PET-OMat-S (machine-learned potential) run on orthorhombic Fe2CoPtNi4 (space group #47) finished: minimum optical phonon frequency ω_min at the Γ point (imaginary modes negative) = 115.8 cm-1
PET-MAD-S 1.6 (machine-learned potential) run on tetragonal HfTeF2 (space group #123), under biaxial strain of +1% in the (001) plane finished: minimum optical phonon frequency ω_min at the Γ point (imaginary modes negative) = 43.08 cm-1
DFT-LDA run on orthorhombic In3Ga (space group #65) finished: minimum optical phonon frequency ω_min at the Γ point (imaginary modes negative) = 20.69 cm-1
MACE-MPA-0 (machine-learned potential) run on Pt3GeSi (space group Cmcm) finished: minimum optical phonon frequency ω_min at the Γ point (imaginary modes negative) = 34.61 cm-1
GGA-PBE run on cubic zirconium dioxide finished: minimum optical phonon frequency ω_min at the Γ point (imaginary modes negative) = 219.9 cm-1, ε_∞ (isotropic average) = 5.806, zero-frequency electronic refractive index (directional average) = 2.410, extraordinary minus ordinary refractive index = 0.000 [observed: electronic permittivity 4.8 (cubic), refractive index 2.16 (cubic); ZrO2 (baddeleyite, P21/c): size of the birefringence 0.07 (single crystal, at 589 nm)]
MACE-MPA-0 (machine-learned potential) run on hexagonal La2BiFeO6 (space group #187) finished: minimum optical phonon frequency ω_min at the Γ point (imaginary modes negative) = 38.73 cm-1
GGA-PBE run on cubic CoCu2 (space group #225) finished: minimum optical phonon frequency ω_min at the Γ point (imaginary modes negative) = 173.4 cm-1
r2SCAN meta-GGA run on MoO3 (space group Pm-3m) finished: minimum optical phonon frequency ω_min at the Γ point (imaginary modes negative) = -460.6 cm-1
PET-MAD-S 1.6 (machine-learned potential) run on SnSi3C4 (space group P-43m), -0.5% uniaxial strain along [111] finished: minimum optical phonon frequency ω_min at the Γ point (imaginary modes negative) = 232.2 cm-1
CHGNet 0.3.0 (machine-learned potential) run on B2 CoFe, under uniaxial strain of -3% in the [110] direction, other dimensions fixed finished: minimum optical phonon frequency ω_min at the Γ point (imaginary modes negative) = 176.5 cm-1
DFT-LDA run on tetragonal Pb2HfZrO6 (space group #123) finished: minimum optical phonon frequency ω_min at the Γ point (imaginary modes negative) = -133.6 cm-1
GGA-PBE run on RbNaH2O2 (space group Pm), +2% biaxial strain in the (001) plane finished: minimum optical phonon frequency ω_min at the Γ point (imaginary modes negative) = 58.03 cm-1
r2SCAN meta-GGA run on hexagonal KSrCO3F (space group #187) finished: minimum optical phonon frequency ω_min at the Γ point (imaginary modes negative) = 65.44 cm-1, ε_∞ (isotropic average) = 2.249, zero-frequency electronic refractive index (directional average) = 1.500, extraordinary minus ordinary refractive index = -0.108 [observed: size of the birefringence 0.1049 (at 1064 nm, refractive indices measured at five wavelengths)]
EAM (force field) run on orthorhombic TiTa (space group #65), under uniaxial strain of +2.4% in the [100] direction, other dimensions fixed finished: minimum optical phonon frequency ω_min at the Γ point (imaginary modes negative) = 78.36 cm-1
RPBE+D3 run on tetragonal KNaH2 (space group #123) finished: minimum optical phonon frequency ω_min at the Γ point (imaginary modes negative) = -129.7 cm-1
r2SCAN meta-GGA run on hexagonal InC (space group #194) finished: minimum optical phonon frequency ω_min at the Γ point (imaginary modes negative) = 66.94 cm-1
GGA-PBE run on chalcopyrite CuInSe2 (space group I-42d), at 1 GPa finished: minimum optical phonon frequency ω_min at the Γ point (imaginary modes negative) = 55.12 cm-1
GGA-PBEsol run on hexagonal YAlO3 (yttrium orthoaluminate) (space group #194), at the lattice parameters of InAlO3 finished: minimum optical phonon frequency ω_min at the Γ point (imaginary modes negative) = 107.5 cm-1, ε_∞ (isotropic average) = 3.858, zero-frequency electronic refractive index (directional average) = 1.964, extraordinary minus ordinary refractive index = -0.043 [observed: unstrained YAlO3 (Pnma): refractive index 1.96, size of the birefringence 0.017 (single crystal, at 589 nm); unstrained YAlO3 (orthorhombic distorted perovskite (Pbnm), Pnma): electronic permittivity 3.7 (single crystal, along c, 300 K, spectroscopic ellipsometry)]
GGA-PBEsol run on hexagonal In2GaAlO6 (space group #187) finished: minimum optical phonon frequency ω_min at the Γ point (imaginary modes negative) = 87.41 cm-1, ε_∞ (isotropic average) = 4.233, zero-frequency electronic refractive index (directional average) = 2.057, extraordinary minus ordinary refractive index = -0.022
GGA-PBE run on rhombohedral CdZnSeTe (space group #160), under biaxial strain of -3.6% in the (10-10) plane finished: minimum optical phonon frequency ω_min at the Γ point (imaginary modes negative) = 33.40 cm-1
MACE-MPA-0 (machine-learned potential) run on rhombohedral InGaAl3N5 (space group #160) finished: minimum optical phonon frequency ω_min at the Γ point (imaginary modes negative) = 75.79 cm-1
GGA-PBE run on hexagonal TaAs2 (tantalum diarsenide) (space group #180) finished: minimum optical phonon frequency ω_min at the Γ point (imaginary modes negative) = 59.93 cm-1
SevenNet-0 (machine-learned potential) run on CdCl2 (cadmium chloride), nanosheet, in-plane strain: -0.8%, biaxial finished: minimum optical phonon frequency ω_min at the Γ point (imaginary modes negative) = 108.3 cm-1
GGA-PBEsol run on tetragonal barium peroxide finished: minimum optical phonon frequency ω_min at the Γ point (imaginary modes negative) = 162.8 cm-1, ε_∞ (isotropic average) = 3.670, zero-frequency electronic refractive index (directional average) = 1.916, extraordinary minus ordinary refractive index = 0.078 [observed: refractive index 1.85 (at 589 nm, greatest principal value)]
SevenNet-0 (machine-learned potential) run on Zr4Cu4HgGe (space group Cmmm) finished: minimum optical phonon frequency ω_min at the Γ point (imaginary modes negative) = 30.86 cm-1
GGA-PBEsol run on L11 NiCu, external pressure of 1.5 GPa finished: minimum optical phonon frequency ω_min at the Γ point (imaginary modes negative) = 139.4 cm-1
PET-OMat-S (machine-learned potential) run on SrCaMn2Bi4 (space group P4mm) (remark: not the ground state) finished: minimum optical phonon frequency ω_min at the Γ point (imaginary modes negative) = -48.98 cm-1
CHGNet 0.3.0 (machine-learned potential) run on tetragonal Y2MnFeO6 (space group #123) finished: minimum optical phonon frequency ω_min at the Γ point (imaginary modes negative) = -241.3 cm-1
MACE-MPA-0 (machine-learned potential) run on Sn2Ge3SiN8 (space group C2/m) finished: minimum optical phonon frequency ω_min at the Γ point (imaginary modes negative) = 114.6 cm-1
DFT-LDA run on ScTaO4 (space group Pc) finished: minimum optical phonon frequency ω_min at the Γ point (imaginary modes negative) = 135.2 cm-1
PET-OMat-S (machine-learned potential) run on trigonal Cr2SeTe (space group #164) finished: minimum optical phonon frequency ω_min at the Γ point (imaginary modes negative) = 52.43 cm-1
r2SCAN meta-GGA run on Pb3MgNb2O9 (space group P-3m1) finished: minimum optical phonon frequency ω_min at the Γ point (imaginary modes negative) = -104.7 cm-1